We ran LC-ωPBE-D3(BJ)/SMD//B3LYP-D4 on Si-Si scission by F⁻(aq) (Si model cluster: Si(OH)3-SiH3) (no further explicit waters, etchant at 1 mol/L, associative path) (remark: this method missed its lab check; with so few waters the separated reactants lie too high, so the etchant seems too reactive) and found that its Gibbs energy of the reactant complex relative to the separated reactants (25 °C) is -38.9 kJ/mol, its Gibbs energy of the first transition state relative to the separated reactants (Si-F forms, 25 °C) is -15.6 kJ/mol, its Gibbs energy of the first intermediate relative to the separated reactants (adduct, 25 °C) is -40.2 kJ/mol, its Gibbs energy of the second transition state relative to the separated reactants (Si-Si breaks, 25 °C) is -16.9 kJ/mol, its Gibbs energy of the second intermediate relative to the separated reactants (with the bond broken and a new group on the center, 25 °C) is -28.5 kJ/mol and its Gibbs energy of the third transition state relative to the separated reactants (H transfer, 25 °C) is -30.9 kJ/mol.

We ran r²SCAN+rVV10 on the etch step (*Si)2(*SiH)GeF + HF(g) + H2O(g) → (*Si)(*SiH)GeF2 + *SiH + H2O(g) (HF breaking the Ge-Si back bond, with H2O as the proton's relay) on Si0.5Ge0.5(100)-(2×1), with one H on each dimer atom (at a site where one Ge atom starts bonded to F at 1.76, Si at 2.40, Si at 2.41, Si at 2.45 Å, 1.22 nm² cell) (remark: one random arrangement of the alloy; other bonds change too) and found that its length of the new Ge-F bond in the product is 1.74 Å and its length of the new Si-H bond in the product is 1.49 Å.

We ran RPBE//rev-vdW-DF2 on the reaction TiF* + H* → Ti* + HF* on N/Ti-terminated TiN(100) (remark: a structure isn't fully relaxed; freeing the products takes more than this barrier; a reactant or product has no intact minimum) and found that its activation barrier from the separately adsorbed reactants is 2.12 eV.

When a Zn atom (neighbours O at 1.96, 1.98, 2.01 and 2.12 Å; H at 1.76 Å; nearest metal Zn at 2.68 Å; 1.76 Å from the defect) at interstitial H (charge 0; as H on metal; nearest metals Zn at 1.7 Å, Zn at 1.8 Å, Zn at 2.9 Å, Zn at 3.2 Å and Zn at 3.2 Å) in amorphous In-Zn-O with In:Zn = 1:5 is calculated with LAK on r²SCAN geometries (remark: a learned potential made the glass; the isotropic part lacks core polarization; this form is never the stable one in HSE06), the isotropic ⁶⁷Zn hyperfine coupling is -37.4 MHz, the principal ⁶⁷Zn hyperfine value (smallest in size) is -26.8 MHz, the principal ⁶⁷Zn hyperfine value (middle in size) is -32.1 MHz and the principal ⁶⁷Zn hyperfine value (largest in size) is -53.5 MHz.

We ran r2SCAN on germanium on the molybdenum site in tetragonal MoSi2 (I4/mmm, #139) and found that its relaxation volume (225-site supercell) is 7.2 Å³, its distance from the defect atom to the nearest Si atom is 2.70 Å and its Bader charge of the Ge defect atom is -0.05 e.

When tetragonal (P42/nmc) ZrO2 with Zn on 3.12% of the cation sites and compensating vacancies on 1.56% of the O sites (stress-free, one quasi-random Zr31ZnO63 cell) is calculated with LDA (remark: the same calculation in r2SCAN+rVV10 missed its lab check), the energy relative to the polar Pca21 phase is -4.8 meV per formula unit.

We ran r²SCAN + defect scattering theory on interstitial H in PtSi (Pnma) (remark: not checked against measurements; the crystal distorts easily, so it may depend on the cell; may depend on the cell's size; may not be converged with the cell's size) and found that its residual resistivity in the dilute limit (averaged over directions) is 18.9 μΩ cm per at.%.

We ran harmonic transition-state theory on rev-vdW-DF2 on CH3C(CH3)N* → CH3C(CH2)N* + H* on Al/Ni-terminated NiAl(110) (remark: this method missed its lab check on barriers) and found that its log10 of the forward rate constant in s⁻¹ (200 °C) is 4.1, its log10 of the forward rate constant in s⁻¹ (300 °C) is 5.7, its log10 of the forward rate constant in s⁻¹ (400 °C) is 6.9 and its log10 of the backward rate constant in s⁻¹ (300 °C, per site at unit coverages) is 8.0.

When dissociative electron ionisation of an isolated SiF3O molecule into SiF3⁺, atomic oxygen and 2 outgoing electrons is calculated with CCSD(T)//ωB97X-D3(BJ) (remark: not checked against measurements), the thermochemical threshold energy at 0 K is 14.02 eV.

We ran HSE06 ΔSCF on r²SCAN+rVV10 geometries on a Hf atom (in AlCl2H5HfN3; bonded to 3 N, and to 4 N of the surface) of the adsorbed product of the step Hf-N-H* + AlCl3 → Hf-N-AlCl2* + HCl (earlier: HfCl4 binds at N-H and loses Cl as HCl, then NH3 replaces the grafted group's Cl with NH2, releasing HCl (three times)) on (0001) face of beta-Si3N4 bearing 6.0 NH2 and 6.0 NH species per square nanometre (areal coverage of 0.67 per square nanometer) (remark: not checked against measurements; the product may have lower forms; less sure for a transition metal in a compound) and found that its core-level Hf 4f7/2 binding-energy shift (relative to Hf bonded to 4 Cl in gaseous HfCl4) is -4.98 eV.

When the gas-phase reaction Al(guan)3 → Al(guan)2 + guan (guan: N,N'-diisopropyl-2-dimethylamidoguanidinato) is calculated with ωB97M(2)//PBE0-D3(BJ) (remark: not checked against measurements), the bond dissociation enthalpy at 298 K is 442.0 kJ/mol.

We ran RPBE//r²SCAN+rVV10 on the reaction C5HF6O2* + H2 → Hhfac + H* at a full inhibitor layer of hexafluoroacetylacetone (enol) (bound by Hhfac → C5HO2F6* + ½ H2; 2.7 per nm²) on bare Cu(111) (1.48 nm² cell) (remark: r2SCAN+rVV10 missed its lab check on layers' densities and losses) and found that its reaction energy (from the separated reactants to the adsorbed products) is -1.09 eV, its reaction energy (from the separated reactants to the separated products) is -1.96 eV, its reaction energy (from the separated reactants to the separated products, with the surface annealed) is -1.86 eV and its desorption energy of the gaseous product is -0.87 eV.

We ran rev-vdW-DF2 on the Si-terminated RhSi(011) surface (MnP type, axes b < a < c) with adsorbed I atoms (simulation cell of 1.58 nm² in the surface plane) and found that its work function (5.1 per nm²) is 5.09 eV, its mean Bader charge per adsorbate (5.1 per nm²) is -0.29 e, its work function (6.3 per nm²) is 5.01 eV, its mean Bader charge per adsorbate (6.3 per nm²) is -0.27 e, its work function (7.6 per nm²) is 4.93 eV and its mean Bader charge per adsorbate (7.6 per nm²) is -0.24 e.

When interstitial Zr in Zr3Al (Pm-3m) is calculated with r²SCAN + dilute-defect thermodynamics (remark: not checked against measurements; a host atom left its site as it relaxed), the effective formation energy at low temperature (stoichiometric crystal) is 4.30 eV.

We ran PBEsol on the band of the Si-H stretch of SiH bonded to three Si (3 modes per cell) at the reacting site after the step SiH2Cl2(g) → SiHCl2* + H* (at two bonded surface atoms (bare Si and bare Si)) on otherwise H-covered Si(110) (1.3 nm² cell) (remark: not checked against measurements; the product may have lower forms) and found that its infrared intensity (per cell, field normal to the surface) is 12 km/mol.

We ran LDA on the anatase polymorph of TiO2 doped substitutionally with 2 In (for Ti) and interstitially with 2 Li per 8 formula units (minimum-energy configuration among those examined, symmetry P1, at zero applied stress) (remark: not checked against measurements) and found that its calculated band gap is 2.10 eV.

We ran CCSD(T)//ωB97X-D3(BJ) on gaseous SiF2Cl (name: chlorodifluorosilyl radical) and found that its adiabatic ionization energy is 8.52 eV and its adiabatic electron affinity is 2.63 eV.

We ran r²SCAN on HSE06 geometries on a gallium interstitial in zincblende GaP (charge 0, spin 1/2, about Cs symmetry, nucleus: P with 4 Ga at 2.35 to 2.36 Å, 5.31 Å from the atom with the most spin, mean of 2 alike) (remark: this charge is never the stable one; the state is in doubt; the isotropic part lacks core polarization) and found that its isotropic ³¹P hyperfine coupling a is 51.8 MHz and its axial ³¹P hyperfine coupling b (A∥ = a + 2b) is 4.08 MHz.

When a vacancy of N in wurtzite GaN (P63mc) (net spin 0 μB at charge +3 and 1 μB at charge +2) is calculated with HISS + one-dimensional multiphonon theory with HSE06 coupling (remark: one charge is never the lowest (negative U); other routes probably dominate; the repulsion is overstated; depends on where the coupling is taken; such values missed their lab check badly, and real capture can be far faster), the direct multiphonon capture cross-section at 300 K (hole capture at charge +2) is 2.8e-21 cm².

We ran B2GP-PLYP-D3(BJ)//ωB97X-D3(BJ) on O⁻ formation from gaseous SO2H2 by electron-induced ion-pair dissociation, leaving S(O)H2⁺ (remark: not checked against measurements) and found that its thermochemical threshold energy at 0 K is 12.97 eV.

We ran r²SCAN+rVV10 on the 180° domain wall on (10-10) in wurtzite ZnS (the zigzag inversion boundary IDB*, at +4% biaxial strain across the polar axis) (remark: this method missed its lab check) and found that its expansion across the wall is 8 pm.

When gaseous SnMe3(SiH3) (name: trimethyl(silyl)tin) is calculated with PBE0-D3(BJ)//ωB97X-D3(BJ) (remark: not checked against measurements), the vertical ionization energy is 9.03 eV and the adiabatic ionization energy is 8.19 eV.

As measured, ZrAl3 (I4/mmm) has a formation enthalpy of -206.4 kJ/mol (D023 tetragonal (tI16), 298 K, solution calorimetry in liquid Al). We ran rev-vdW-DF2 on D023 ZrAl3 (I4/mmm) and found that its energy of formation is -0.50 eV/atom.

We ran PBE0-D3(BJ)//ωB97X-D3(BJ) on Br⁻ production by DEA to gas-phase MoBr2(CO)3 with MoBr(CO)3 as the neutral fragment (remark: not checked against measurements; a ground state's spin is unsure) and found that its thermochemical threshold energy at 0 K is -0.68 eV.

When acetic acid adsorbed on pristine Ru(0001) (lateral cell area: 1.01 nm²) is calculated with RPBE//r²SCAN+rVV10 (remark: not checked against measurements), the molecular adsorption energy (negative if bound) is -0.20 eV.

We ran r²SCAN+rVV10 on one Ca atom on unsupported monolayer h-BN with a hole formed by removing one N and its three neighbours, its 6 rim atoms replaced with O (remark: not checked against measurements; the atom falls into the opening, which then holds it; leaving the opening costs more) and found that its barrier to pass through the sheet from where it lands is 0.00 eV.

We ran LAK on r²SCAN geometries on an H atom (neighbours In at 1.81 Å (which has 5 O), In at 2.11 Å (4 O); nearest O at 2.63 and 2.69 Å) at an O vacancy holding one H (charge 0; as H on metal; the missing O was bonded to 3 In and 1 Ga; nearest metals In at 1.8 Å, In at 2.4 Å, Ga at 2.5 Å, In at 3.5 Å and In at 3.6 Å) in amorphous In-Ga-Zn oxide (In:Ga:Zn = 2:1:1) (remark: not checked against measurements; a learned potential made the glass; this form is never the stable one in HSE06) and found that its isotropic ¹H hyperfine coupling is 14.3 MHz, its principal ¹H hyperfine value (smallest in size) is 13.1 MHz, its principal ¹H hyperfine value (middle in size) is 13.6 MHz and its principal ¹H hyperfine value (largest in size) is 16.2 MHz.

When gaseous N2F4⁺ (doublet, cation of: tetrafluorohydrazine) is calculated with ωB97X-D3(BJ), the zero-point energy is 0.475 eV, the lowest harmonic wavenumber is 49 cm-1 and the highest harmonic wavenumber is 1262 cm-1.

When the reaction Mo(cht)(CO)3 → C10H7MoO3* + H* (by C-H scission; Mo(cht)(CO)3 = tricarbonyl(cycloheptatriene)molybdenum) on clean C54-TiSi2(001) (1.57 nm² slab cell, gas phase at 10 Pa) is calculated with transition-state theory on rev-vdW-DF2//r²SCAN+rVV10 (remark: this method missed its lab check on sticking probabilities; a lower path may exist; a lower, reacted state exists; other bonds change too; the slab has a lower form), the log10 of the reverse rate constant in s⁻¹ (250 °C) is 10.2 and the log10 of the reaction probability per collision (250 °C) is 0.0.

When single Cd atom on freestanding 1H-TaS2 monolayer with an S divacancy formed by removing the top and bottom S atoms of one column is calculated with r²SCAN+rVV10 on rev-vdW-DF2 geometries (remark: not checked against measurements; noisy, as this method makes the sheet falsely magnetic), the barrier to pass through the sheet from where it lands is 2.31 eV.

We ran r²SCAN+rVV10//rev-vdW-DF2 on splitting of chemisorbed SiHCl3 into adsorbed SiCl3 and a hydrogen adatom on Si-terminated NbSi2(10-12) (remark: the same calculation in rev-vdW-DF2 missed its lab check; the saddle is mainly another motion than the bond's breaking) and found that its activation barrier from the adsorbed reactant is 0.14 eV and its energy of the transition state relative to the gas-phase reactant is -0.26 eV.

When F⁻ production by DEA to gas-phase IF5 with IF4 as the neutral fragment is calculated with PBE0-D3(BJ)//ωB97X-D3(BJ) (remark: not checked against measurements), the thermochemical threshold energy at 0 K is 0.38 eV.